First-principles data

Crystal; Symmetry; Method; Result; expt.
TlAgTe; Pnma; HSE06; calculated min. direct gap 1.21 eV; -
CaV₂O₆; P312; r2SCAN+U; calculated min. direct gap 3.33 eV; -
PbCdTe₂; P4̄2₁m; HSE06; calculated min. direct gap 0.64 eV; -
WB₂S₄; P3̄m1; HSE06; calculated min. direct gap 2.64 eV; -
HgCdAsI; Pna2₁; HSE06; calculated min. direct gap 2.36 eV; -
ScAlO₃; P6₃cm; HSE06; "calculated min. direct gap 6.34 eV; volumetric mass density 3.90 g cm⁻³"; ScAlO3 (perovskite, Pnma): density 4.28 g/cm³
MgCdSn₂P₄; I4̄; HSE06; calculated min. direct gap 1.72 eV; -
Y2Be2(BO3)3(OH)·H2O; P1; r2SCAN+rVV10; calculated min. direct gap 6.26 eV; -
MgZn4Te5; P3m1; HSE06; calculated min. direct gap 2.29 eV; -
KNaGdScS4; P21/m; HSE06; calculated min. direct gap 2.79 eV; -
NbMoO₄; P4̄2₁m; HSE06; "calculated min. direct gap 1.63 eV; volumetric mass density 5.97 g cm⁻³; energy relative to the most stable decomposition products 11 meV/atom"; -
BaAgCuGeTe₄; P3₁; HSE06; calculated min. direct gap 1.35 eV; -
Ta₃Rh₃Sb₄; I4̄3d; HSE06; "calculated min. direct gap 1.06 eV; calculated band gap including spin-orbit coupling 0.89 eV"; -
BeAl₂SiO₆; I4₁/amd; HSE06; calculated min. direct gap 7.85 eV; -
CrZrV₂O₆; R3; HSE06; calculated min. direct gap 1.39 eV; -
NbFeRuAl; P4/nmm; HSE06; calculated min. direct gap 0.66 eV; -
InSiS₃; P3̄1m; HSE06; "calculated min. direct gap 2.93 eV; calculated band gap including spin-orbit coupling 2.11 eV"; -
Be₃V₂O₈; C2; HSE06; calculated min. direct gap 4.54 eV; -
K₃Na₃Sc₂In₄O₁₂; P3̄m1; HSE06; calculated min. direct gap 3.84 eV; -
XeF₂; I4/mmm; HSE06; "calculated min. direct gap 4.30 eV; calculated band gap including spin-orbit coupling 3.93 eV"; -
SrIr₂O₆; C2/m; HSE06; calculated min. direct gap 1.37 eV; -
BSb; P63mc; HSE06; calculated min. direct gap 1.97 eV; -
BaCu₂SnTe₄; Ama2; HSE06; calculated min. direct gap 1.33 eV; -
Ba₂Te₇O₁₆; C2; PBE0; "calculated min. direct gap 4.87 eV; calculated band gap including spin-orbit coupling 4.68 eV; volumetric mass density 5.22 g cm⁻³; energy relative to the most stable decomposition products 55 meV/atom"; -
Cs₂PbGe; P4̄2c; HSE06; calculated min. direct gap 1.30 eV; -
LaAc₂BiThO₄Te; P4/nmm; HSE06; "calculated min. direct gap 1.04 eV; volumetric mass density 8.78 g cm⁻³; energy relative to the most stable decomposition products 75 meV/atom"; -
PtS; P6₂22; HSE06; calculated min. direct gap 1.11 eV; PtS (P42/mmc): optical gap 0.8 eV (298 K)
α-V2O5; Pmmn; HSE06; calculated min. direct gap 3.63 eV; smallest direct gap 2.3 eV (powder, diffuse reflectance)
Pb₇Mn₂Si₆O₂₁; R3c; HSE06; calculated min. direct gap 3.96 eV; -
PbZnTe2; R3m; HSE06; "calculated min. direct gap 1.51 eV; volumetric mass density 6.58 g cm⁻³; energy relative to the most stable decomposition products 78 meV/atom"; -
Cd₄SnAs₂Se₃; I4̄m2; HSE06; calculated min. direct gap 0.57 eV; -
tetragonal TlInSe2; I4/mcm; HSE06; "calculated min. direct gap 1.10 eV; calculated band gap including spin-orbit coupling 0.89 eV"; smallest direct gap 1.36 eV (TlSe type, single crystal, forbidden direct transition, extrapolated to zero pressure, optical absorption), band gap 1.22 eV (single crystal, 300 K, indirect)